First-principles data

Compound & Space group & System & experiment & Functional & Remark & Result \\
\hline
orthorhombic GeTiO$_{4}$ & No. 65 & - & - & PET-OMat-S (machine-learned potential) & - & lowest optical phonon at the zone centre (negative if imaginary) 72.07 cm⁻¹ \\
Ba2SrHf3O9 & Cmmm & - & - & PBE & - & electron effective mass 0.48 m_e \\
Ta2NbN3 & P-6 & - & - & PBE & doubtful: it includes the strain energy of another functional's geometry & formation energy -1.18 eV/atom \\
orthorhombic SnSi$_{2}$O$_{6}$ & No. 21 & ε$_{biax}$ = +1.5% in the (100) plane & - & PBE & - & longest distance from O to its first shell of neighbours 1.634 Å; strain normal to the (100) plane -1.285 % \\
Zn$_{2}$PI & - & isolated sheet, cell parameters taken from Zn$_{2}$PBr & - & PBEsol & - & mean distance to the nearest neighbour 2.379 Å; height between the outermost atoms 3.800 Å; mean distance from the I site to its 3 nearest neighbours 2.736 Å \\
orthorhombic Ti$_{4}$Cr$_{2}$Ge$_{5}$ & No. 72 & - & - & PBE & - & largest spin moment on one atom 0.610 μB \\
WTaSi2 & P-6m2 & - & - & r2SCAN & without LO-TO splitting & highest zone-center phonon 428 cm-1 \\
CdZnTe2 & P3m1 & - & - & vdW-DF-cx & - & volume 32.0 Å³/atom \\
tetragonal Al$_{2}$GaAs$_{3}$ & No. 119 & - & - & GFN1-xTB (tight binding) & - & lowest optical phonon at the zone centre (negative if imaginary) 59.28 cm⁻¹ \\
trigonal Cd$_{6}$S$_{2}$Se$_{3}$Te & No. 156 & - & - & Stillinger-Weber (force field) & - & volume 27.6 Å³/atom \\
orthorhombic AlB$_{3}$N$_{4}$ & No. 38 & - & - & r2SCAN & doubtful & hole mass (harmonic mean over directions) 1.341 m_e \\
HfSiO4 & Fmmm & -2.4% uniaxial strain along [010] & unstrained HfSiO4 (I41/amd): volume = 10.73 Å³/atom (diffraction) & MACE-MPA-0 (machine-learned potential) & - & volume 23.8 Å³/atom \\
beta-silicon nitride & - & - & Si3N4 (amorphous): band gap = 5.0 eV (approximate value) & MS2 & - & calculated band gap 4.72 eV \\
tetragonal WNbGe$_{2}$Si$_{2}$ & No. 99 & - & - & PBE & - & density 8.783 g/cm³; mean distance to the nearest neighbour 2.685 Å; lattice constant a 3.310 Å; lattice constant c 8.249 Å; mean distance from the Nb site to its 10 nearest neighbours 2.733 Å \\
3C-gallium(III) phosphide & - & ε$_{biax}$ = -1% in the (001) plane & unstrained GaP (F-43m): volume = 20.24 Å³/atom (diffraction) & r2SCAN+D4 & - & volume 19.8 Å³/atom \\
Zr2Ti2CoPt & C2/m & +2% biaxial strain in the (100) plane & - & PBEsol & - & volume 16.8 Å³/atom \\
InGaSe$_{2}$ & - & isolated sheet, +0.75% in-plane biaxial strain & - & r2SCAN & doubtful & ionization potential 6.22 eV \\
trigonal MoSSe & No. 156 & cell parameters taken from HfSSe & - & r2SCAN+rVV10 & doubtful & density of states within about 0.2 eV of the Fermi level 0.606 states/eV per atom \\
NbSeSBr2 & - & 2D form & - & PBE0@PBE & - & electron affinity 2.88 eV \\
beta-digallium triselenide & - & -1.5% biaxial strain in (100), no Poisson relaxation & - & PBE & - & mean distance to the nearest neighbour 2.417 Å; shortest distance from Se to its first shell of neighbours 2.373 Å; longest distance from Se to its first shell of neighbours 2.503 Å \\
hexagonal Ni$_{8}$SiGe$_{3}$ & No. 187 & - & - & SevenNet-0 (machine-learned potential) & - & volume 11.6 Å³/atom \\
Mo$_{2}$SSe$_{3}$ & - & isolated sheet, +0.8% in-plane biaxial strain & - & GFN1-xTB (tight binding) & - & calculated smallest direct gap 1.253 eV \\
alpha-calcium fluoride & - & - & - & PBE & - & lowest optical phonon at the zone centre (negative if imaginary) 229.5 cm⁻¹ \\
GaBNP & P3m1 & - & - & rev-vdW-DF2 & - & volume 13.3 Å³/atom \\